First-principles data

- InGa5As6 (Cm), (010) surface, 6.1 Å film: DFT-PBEsol nearest-neighbor distance averaged over all atoms 2.472 angstrom, geometric slab thickness excluding atomic radii 4.800 angstrom, shortest nearest-neighbor distance 2.448 angstrom
- Ga4P3N (P3m1): DFT-PBEsol (remark: doubtful: it includes the strain energy of another functional's geometry) E_mix (ref. GaN and GaP, both P63mc) 181.5 meV atom⁻¹
- (001)-oriented tetragonal Hg₂Mg surface (I4/mmm), slab thickness = 8.8 Å: DFT-PBEsol surface energy γ 0.7 J m-2
- (001)-oriented rock-salt lead selenide surface (Fm3̄m), slab thickness = 9.2 Å: DFT-PBEsol surface energy γ 0.3 J m-2
- BaNi2P4 (I4/mmm), La substituting for Ba, 1 in 4: DFT-PBEsol energy of substitution -0.4 eV
- monoclinic GeSn₂N₄ (P2₁/m): DFT-r2SCAN shortest nearest-neighbor distance 1.830 angstrom
- rhombohedral Al₂GaN₃ (R3), neutral N-site vacancy (site 1 of 4), 48-atom supercell: DFT-PBE theoretical widest DOS gap near the Fermi level EF 3.066 eV, theoretical occupied-unoccupied gap 0.000 eV; vs observed: Al2GaN3 (alloy, P63mc): band gap = 4.87 eV (film, optical transmittance and reflectance)
- monoclinic Cu₃Ni₂ (C2/m): EAM (force field) volume 12 A^3/atom
- (010)-oriented orthorhombic Fe₂Sr₃O₅ surface (Immm), slab thickness = 7.6 Å: DFT-r2SCAN average DOS within approximately ±0.2 eV of the Fermi level 0.215 states/eV per atom, spin polarization around the Fermi energy -99.04 %, maximum atom-resolved spin moment 3.052 Bohr magnetons
- Zn2SeTe (P-4m2), neutral Te-on-Se antisite, 32-atom cell: DFT-PBEsol theoretical widest DOS gap near the Fermi level EF 0.990 eV, theoretical occupied-unoccupied gap 0.990 eV; vs observed: undoped ZnSe0.5Te0.5 (alloy, F-43m): band gap = 2.12 eV
- (010)-oriented orthorhombic magnesium germanium nitride surface (Pna2₁), slab thickness = 6.6 Å: PBE0@PBE theoretical energy band gap 4.0 eV; vs observed: MgGeN2 (Pna21): band gap = 4.28 eV (film, optical transmittance)
- monoclinic Al₈Mo₃ (C2/m): DFT-r2SCAN average DOS within approximately ±0.4 eV of the Fermi level 0.164 states/eV per atom